Computed values

- Mn2IrCo (C2/m): PET-OMat-S (machine-learned potential) (remark: not the ground state) V/N 11.7 Å3/atom
- Ni5Sc (P6/mmm, hexagonal): DFT-PBE V/N 12.9 Å3/atom; vs measured: volume 12.34 Å³/atom (diffraction)
- AlFeLa2O6 (R-3, rhombohedral): DFT-PBE max. atomic spin moment m_s 4.122 Bohr magnetons
- copper cobalt tin sulphide (Cu2CoSnS4) (Fmm2, orthorhombic), [010] axis strained uniaxially by +3%: DFT-r2SCAN max. atomic spin moment m_s 2.322 Bohr magnetons, strain energy per atom 5.020 meV per atom, uniaxial stress (+ tensile, − compressive) 2.818 GPa
- Pb4SnS3Te2 (I4mm): PET-MAD-S 1.6 (machine-learned potential) V/N 30.0 Å3/atom
- ordered TiCl1.5Br1.5, ultrathin sheet, biaxial in-plane strain ε = +1%: PBE+rVV10L magnetization M 0.25 Bohr magnetons per atom
- Ge4PbSi7 (Cm, monoclinic): SevenNet-0 (machine-learned potential) bulk modulus K 62 GPa
- RuCoAl2 (Fm-3m): DFT-r2SCAN formation energy -0.65 eV/atom